Calculations on scandium oxyiodide (ScOI) (space group No. 129) with r2SCAN+rVV10 yield a formation energy of -2.80 eV/atom.
Calculations on the Si-polar 3C-SiC(111) surface with 2/3 ML of F and 1/3 ML of Cl at a strain of +2% with PBEsol yield an E_graft of -0.962 eV per site.
With PBEsol, we obtain for La3Au4Ge4 (space group No. 71) a net magnetization of 0.00 Bohr magnetons per atom.
With r2SCAN, we obtain for CrB (space group Cmcm) a volume of 8.3 Å^3/atom. As measured, it has a volume of 8.55 Å³/atom (diffraction).
With r2SCAN, we obtain for GaAs, doped with 10^19.7 cm⁻³ Zn, grown at 900 °C with anion share 0.7 a base-10 logarithm of the hole concentration per cm³ of 19.70 and a dopant supersaturation of -0.615 eV.
With r2SCAN+D4, we obtain for LaBiO3 (space group No. 129) a formation energy of -2.53 eV/atom.
With r2SCAN, we obtain for Y3InO6 (space group No. 206) a density of 5.47 g/cm^3, an E_compound − E_competing phases of 30 meV atom⁻¹ and an E_coh of 6.52 eV/atom.
With r2SCAN, we obtain for MgAlSi (space group Pnma) a volume of 17.5 Å^3/atom.
Calculations on LaTeS (space group No. 64) with r2SCAN yield a density of 5.41 g/cm^3, an E_compound − E_competing phases of 14 meV atom⁻¹ and an E_coh of 4.99 eV/atom.
Calculations on the (110) Re2Al surface (space group No. 139) with PBE yield a work function of 4.68 eV.
With G0W0@r2SCAN (with r2SCAN's spin-orbit coupling added), we obtain for hexagonal lanthanum oxysulphide (space group No. 164) a calculated minimum direct band gap (G0W0+SOC) of 5.37 eV and a calculated direct QP gap minus fundamental QP gap (G_0W_0, SOC included) of 0.73 eV.
With r2SCAN, we obtain for Li2GeTeO6 (space group No. 146) a formation energy of -1.68 eV/atom.
Calculations on CrB-type ThIr with r2SCAN yield a volume of 23.4 Å^3/atom.
Calculations on Si: the Si(001) surface with 3 Al and 1 O added, structure 6b50e9 with PBEsol yield an E − E_start of -0.96 eV.
Calculations on CrVO4-type indium orthophosphate with r2SCANh yield a net magnetization of 0.00 Bohr magnetons per atom.
Calculations on BPSe2S2 (space group No. 1) with G0W0@r2SCAN yield a minimum direct band gap E_g (G0W0 on r2SCAN) of 3.29 eV and a smallest vertical gap minus band gap by single-shot GW on r2SCAN orbitals of 0.30 eV.